First-principles data

Formula; Symmetry; Method; Length of lattice vector a [angstrom]; experimental value
TmPt3; Pm-3m; BLYP; 4.171; a = 4.04 Å (X-ray powder diffraction)